Ba<sub>2</sub>Sr<sub>2</sub>Y<sub>2</sub>Cu<sub>6</sub>O<sub>13</sub> (Fmm2) was studied in r2SCAN+U, where its atomic volume equals 14 Å³ per atom.
FePt<sub>2</sub> (Cmcm) was studied in r²SCAN, where its atomic volume equals 14 Å³ per atom.
Rh<sub>2</sub>HfGa (Fm-3m) was studied in r²SCAN, where its atomic volume equals 15 Å³ per atom.
Ti<sub>9</sub>ZnBi<sub>2</sub> (P4/mmm) was studied in r²SCAN, where its atomic volume equals 18 Å³ per atom.
Ca<sub>6</sub>As<sub>2</sub>PI<sub>3</sub> (C2/m) was studied in r2SCAN+rVV10, where its atomic volume equals 30 Å³ per atom.
Within r²SCAN, GdVO2(SeO3)2 (P21/m) is found to have an atomic volume of 13 Å³ per atom. In the lab, it shows a volume of 13.28 Å³/atom (293 K, diffraction).
CaMg<sub>5</sub>Ga<sub>2</sub> (Immm) was studied in r²SCAN, where its atomic volume equals 23 Å³ per atom.
DyPt4In4 (P63/mmc) was studied in r²SCAN, where its atomic volume equals 20 Å³ per atom.
CsLiZnPo2 (I-4m2) was studied in r2SCAN+rVV10, where its atomic volume equals 33 Å³ per atom.
Hf<sub>4</sub>GeC<sub>2</sub>S (P-6m2) was studied in r²SCAN, where its atomic volume equals 15 Å³ per atom.
Within r2SCAN+rVV10, Ba5Bi3F (I4/mcm) is found to have an atomic volume of 39 Å³ per atom.
Within r²SCAN, zinc selenide (P6<sub>3</sub>mc) is found to have an atomic volume of 23 Å³ per atom. In the lab, ZnSe (F-43m) shows a volume of 22.55 Å³/atom (diffraction).
Within r²SCAN, HfNiAl3 (Pnma) is found to have an atomic volume of 16 Å³ per atom.
Within r²SCAN, zirconium monoboride (R-3m) is found to have an atomic volume of 14 Å³ per atom.
Within r²SCAN, Cs<sub>2</sub>RbKV<sub>2</sub>O<sub>7</sub> (C2/m) is found to have an atomic volume of 20 Å³ per atom.
Within r2SCAN+rVV10, LiSc<sub>2</sub>Br<sub>6</sub> (C2/c) is found to have an atomic volume of 27 Å³ per atom.
CaY<sub>2</sub>In<sub>2</sub> (P4/mbm) was studied in r²SCAN, where its atomic volume equals 29 Å³ per atom.
Within r²SCAN, MgPt<sub>3</sub>Ga<sub>2</sub> (P6/mmm) is found to have an atomic volume of 18 Å³ per atom.
RbLaPuCl<sub>6</sub> (P-31c) was studied in r2SCAN+rVV10, where its atomic volume equals 35 Å³ per atom.
Within r²SCAN, YNi<sub>2</sub>Te<sub>3</sub> (P2<sub>1</sub>/m) is found to have an atomic volume of 25 Å³ per atom.
Ag2MnSnBr6 (R-3) was studied in r2SCAN+U+rVV10, where its atomic volume equals 28 Å³ per atom.
Ca<sub>8</sub>Au<sub>2</sub>Zn (Cm) was studied in r²SCAN, where its atomic volume equals 33 Å³ per atom.
Within r²SCAN, BaSr<sub>3</sub>Au<sub>4</sub> (Im-3m) is found to have an atomic volume of 29 Å³ per atom.
Within r²SCAN, ScTi2Nb (P4/mmm) is found to have an atomic volume of 19 Å³ per atom.